NbHf2VC4 in Pmmm, (001)-plane biaxial strain: -2%
functional: PBEsol
mean atomic volume: 10.8 A^3/atom

WTaS2Se2 in P3m1, (0001)-plane biaxial strain: +2.4%
functional: r2SCAN+D3(BJ)
mean atomic volume: 20.8 A^3/atom

SnTiCaPbO6 in I-4
functional: PBE
mean atomic volume: 12.7 A^3/atom

Ga3Al2As3Sb2 in I-4m2, +1.5% uniaxial strain along [110]
functional: PBE
mean atomic volume: 26.3 A^3/atom

Ca2Ge in P63/mmc, at 4 GPa
functional: PBEsol
mean atomic volume: 23.6 A^3/atom
experimental value: Ca2Ge (P63mc) at ambient pressure: volume 31.39 Å³/atom (diffraction)

antimony pentoxide (Sb2O5) in P2_1/c, P = 5 GPa
functional: r²SCAN
mean atomic volume: 11.1 A^3/atom
experimental value: Sb2O5 (C2/c) at ambient pressure: volume 11.37 Å³/atom (diffraction)

Pd6FeMn in P4/mmm
functional: PBE
mean atomic volume: 14.9 A^3/atom

Zn5SeTe4 in Imm2, +1.5% biaxial strain in the (001) plane
functional: PET-OMat-S+D3(BJ) (machine-learned potential)
mean atomic volume: 27.3 A^3/atom

chalcopyrite copper aluminum disulfide
functional: PBEsol
mean atomic volume: 18.1 A^3/atom
experimental value: volume 18.38 Å³/atom (diffraction)

titanium orthosilicate (TiSiO4) in P2, +3% uniaxial strain parallel to [001]
functional: PBEsol
mean atomic volume: 16.3 A^3/atom

cinnabar-type cadmium telluride, (0001)-plane biaxial strain: -0.75%
functional: PBE+D3(BJ)
mean atomic volume: 30.0 A^3/atom
experimental value: unstrained CdTe (F-43m): volume 34.01 Å³/atom (diffraction)

Ru6NbTa in P4/mmm
functional: PET-OMat-S (machine-learned potential)
mean atomic volume: 14.8 A^3/atom